Calculated properties

We ran r²SCAN on Sc4MnPd2Zn (space group R-3m) and found that its near-Fermi-level density of states (DOS, window half-width ≈ 0.2 eV) is 0.586 states/eV per atom, its VRH shear modulus G is 44.60 GPa, its Hill Young's modulus E_H is 117.6 GPa, its single-crystal elastic constant C11 is 168.6 GPa, its single-crystal elastic constant C12 is 82.38 GPa and its single-crystal elastic constant C13 is 72.71 GPa.
When Hf3Rh2PtAl3 (space group P-62m) is calculated with SCAN, the near-Fermi-level density of states (DOS, window half-width ≈ 0.2 eV) is 0.458 states/eV per atom.
When Ti2SiGe (space group C2/m) (-0.5% biaxial strain in the (100) plane) is calculated with r²SCAN, the near-Fermi-level density of states (DOS, window half-width ≈ 0.2 eV) is 0.517 states/eV per atom.
When Sc4RhAu2Ga (space group R-3m) (at 3 GPa) is calculated with vdW-DF3-opt1, the near-Fermi-level density of states (DOS, window half-width ≈ 0.2 eV) is 0.655 states/eV per atom.
When EuMg2La (space group Fm-3m) is calculated with BLYP+U+SOC, the near-Fermi-level density of states (DOS, window half-width ≈ 0.2 eV) is 1.027 states/eV per atom, the highest spin moment of any atom is 6.756 μB and the magnitude of the largest atomic orbital magnetic moment is 0.029 μB.
When La2Fe2O3S2 (space group I4/mmm) (spins alternating (101) planes) is calculated with GGA-PBEsol, the near-Fermi-level density of states (DOS, window half-width ≈ 0.2 eV) is 0.691 states/eV per atom, the highest spin moment of any atom is 2.973 μB and the total energy with respect to the ferromagnetically initialised solution is 31.43 meV per Fe atom. Measurements on La2Fe2O3S2 (anti-Sr2MnO2Mn2Sb2 type, tetragonal, I4/mmm) find an ordered moment of 3.3 μB (for Fe, 1.8 K, neutron powder diffraction).
When YRu3Si2 (space group P6/mmm) (+2% biaxial strain in the (10-10) plane) is calculated with TPSS, the near-Fermi-level density of states (DOS, window half-width ≈ 0.2 eV) is 0.957 states/eV per atom.
When Hf5RhRu4 (space group P4/mmm) is calculated with r²SCAN-L, the near-Fermi-level density of states (DOS, window half-width ≈ 0.2 eV) is 0.352 states/eV per atom.
When GaB2As2Sb (space group Imm2) is calculated with mTASK, the near-Fermi-level density of states (DOS, window half-width ≈ 0.2 eV) is 0.034 states/eV per atom.
We ran LAK on Ni4Al (space group I4/m) and found that its near-Fermi-level density of states (DOS, window half-width ≈ 0.2 eV) is 1.385 states/eV per atom.
We ran MS1 on Co2NiPd (space group P4/nmm) (on the lattice of Co2PtPd) and found that its near-Fermi-level density of states (DOS, window half-width ≈ 0.2 eV) is 0.743 states/eV per atom, its spin polarization around the Fermi energy is -54.65 % and its highest spin moment of any atom is 2.101 μB.
When In2AlSb3 (space group I4/mmm) is calculated with GGA-PBEsol, the near-Fermi-level density of states (DOS, window half-width ≈ 0.2 eV) is 0.576 states/eV per atom.
When Tl2Se (space group P-3m1) is calculated with MS2, the near-Fermi-level density of states (DOS, window half-width ≈ 0.2 eV) is 0.075 states/eV per atom.
We ran optB88-vdW on RbGeO (space group I4/mmm) and found that its near-Fermi-level density of states (DOS, window half-width ≈ 0.2 eV) is 0.189 states/eV per atom.
When Mg2PdAl (space group P4/mmm) (-1.2% uniaxial strain along [100]) is calculated with GGA-PBEsol, the near-Fermi-level density of states (DOS, window half-width ≈ 0.2 eV) is 0.345 states/eV per atom, the mean Fermi speed is 9.049 10⁵ m/s, the total energy per atom referenced to zero strain is 0.408 meV per atom and the uniaxial tensile stress (negative in compression) is -0.428 GPa.
When HfZr2O (space group C2) (at 9 GPa) is calculated with GGA-PBEsol, the near-Fermi-level density of states (DOS, window half-width ≈ 0.2 eV) is 0.605 states/eV per atom.